Computed values

- Sr2AlNbO6 (Fm-3m), -1.5% biaxial strain in the (001) plane: PBEsol V/N 11 A^3/atom
- Mg2ZrPbO6 (R3), +1% isotropic strain within the (0001) plane: PBEsol V/N 12 A^3/atom
- KAgCl3 (R-3c), -1.6% isotropic strain within the (0001) plane: LDA V/N 23 A^3/atom
- Sn2LaTaO6 (R-3): PBEsol V/N 15 A^3/atom
- AgFe2SbTe4 (Aem2), +2.4% isotropic strain within the (001) plane: PBEsol V/N 29 A^3/atom
- Ta5Mn4Co (P4/mmm), P = 16 GPa: PET-OMat-S (machine-learned potential) V/N 13 A^3/atom
- HfPd2Se6 (C2/m): r2SCAN+rVV10 V/N 23 A^3/atom
- TiAl2 (Pmmn), +0.75% isotropic strain within the (001) plane: PET-OMAD-S (machine-learned potential) V/N 16 A^3/atom; vs experimental value: unstrained TiAl2 (Cmmm): volume = 16.09 Å³/atom (diffraction)
- Zr2Nb4TaMoGe4 (I4mm): HSE06 V/N 17 A^3/atom
- Hf5Te4 (I4/m): PET-MAD-S 1.6 (machine-learned potential) V/N 24 A^3/atom
- In4PAsBiSb (Pm): PET-MAD-S 1.6+D3(BJ) (machine-learned potential) V/N 31 A^3/atom
- Ca2MgAu4Ga3 (P-4m2): PBEsol V/N 20 A^3/atom
- CdZnTe2 (P-4m2), uniaxially strained by +2% along [110]: PBEsol V/N 31 A^3/atom
- CoGaAl2 (Cmcm), -3% biaxial strain in the (010) plane: r2SCAN+rVV10 V/N 13 A^3/atom
- Co3Ir2Si5 (C2/m), uniaxially strained by -1.6% along [100]: PET-MAD-S 1.6 (machine-learned potential) V/N 12 A^3/atom
- Ba3ZnN2O (P4/mmm): optB88-vdW V/N 22 A^3/atom